Calculated properties

## Fe3Co4Si [P4/mmm]
MACE-MPA-0 (machine-learned potential) results
volume: 11.3 Å³/atom

## Y3IrAl3SnGe [P-6], +1.5% uniaxial strain along [11-20]
DFT (r2SCAN) results
volume: 20.9 Å³/atom

## CsVF₆ [F4̄3m]
DFT-PBEsol results
volume: 22.6 Å³/atom

## Au4Ga3Sb3 [P3m1]
DFT-PBEsol results
volume: 21.7 Å³/atom

## SrMgZn₂In₂ [P3̄m1]
WC results
volume: 23.0 Å³/atom

## Nb₂GaC [R3m]
DFT (LDA) results
volume: 13.8 Å³/atom

## cubic antiperovskite Ba₃SnO, [001] axis strained uniaxially by -3%
DFT-PBEsol results
volume: 30.8 Å³/atom
observed: unstrained Ba3SnO (Pm-3m): volume = 32.34 Å³/atom (diffraction)

## BaCuBiS₃ [P2₁/m], [010] axis strained uniaxially by -0.75%
DFT-PBEsol results
volume: 24.3 Å³/atom

## Cd₃ZnS₃Te [P3m1], 4 GPa
DFT-PBEsol results
volume: 23.8 Å³/atom

## Ag₂CdZn₃Ga₂S₈ [P1]
hybrid DFT (HSE06) results
volume: 21.5 Å³/atom

## Y5NiSe4 [I4/m]
vdW-DF3-opt2 results
volume: 23.3 Å³/atom

## MgInMnCl₆ [P312]
MACE-MPA-0 (machine-learned potential) results
volume: 25.3 Å³/atom